Calculations on WAl₄ [P1, No. 1] with HISS yield a density of states within about 0.4 eV of the Fermi level of 0.232 states/eV per atom.
With PET-OMat-S (machine-learned potential), we obtain for the point defect Hᵢ (q = 0) in Pt₆Zn₈Al [R-3, No. 148] (30-atom cell, from the pure elements) a formation energy of 0.21 eV.
With PBEsol, we obtain for Pd2AuZn6 [P-62m] a bulk modulus of 131 GPa.
With r2SCAN, we obtain for a (10-10)-oriented surface of YPo [Fm-3m, No. 225] (7.6 Å film) a calculated band gap of 0.00 eV.
Calculations on InSe [R-3m, No. 166] with MACE-MPA-0+D3(BJ) (machine-learned potential) yield a volume of 30.3 Å³ per atom.
With PBEsol, we obtain for the point defect V(B) (q = 0) in Mn₂Rh₆B [Fm-3m, No. 225] (36-atom cell) (remark: doubtful) a net spin moment of the cell of 25.75 μB.
Calculations on Rb₂PdH₄ [I4/mmm, No. 139] with r2SCAN yield a volume of 21.3 Å³ per atom. Experiment gives Rb2PdH4 (P42/mnm) a volume of 20.60 Å³/atom (diffraction).
Calculations on HfTa₂Ge₂ [P4/mbm, No. 127] with r2SCAN yield a density of states within about 0.4 eV of the Fermi level of 0.300 states/eV per atom, a shear modulus (Hill average) of 108.4 GPa, a Young's modulus (Hill average) of 271.8 GPa, an elastic constant C11 of 334.5 GPa, an elastic constant C12 of 99.36 GPa and an elastic constant C13 of 123.7 GPa.
Calculations on a (100)-oriented surface of Pd₅Sn [Cmmm, No. 65] (8.0 Å film) with SevenNet-0 (machine-learned potential) yield a surface energy of 1.26 J/m².
With MACE-MPA-0 (machine-learned potential), we obtain for a (100)-oriented surface of γ-TeO₂ [P2₁2₁2₁, No. 19] (4.3 Å film) a surface energy of 0.21 J/m².
Calculations on NiGe₄ [P4/nbm, No. 125] with HSE06 (remark: doubtful) yield a density of states within about 0.2 eV of the Fermi level of 0.272 states/eV per atom.
With r2SCAN, we obtain for Pb substituting for In (site 2 of 2) in InGaSb2 [R3m] (1 in 8) a lattice constant a of 4.500 Å, a lattice constant c of 44.41 Å, a mean distance from the doped site to its 4 nearest neighbours of 2.926 Å and a change in volume per atom of 1.323 %.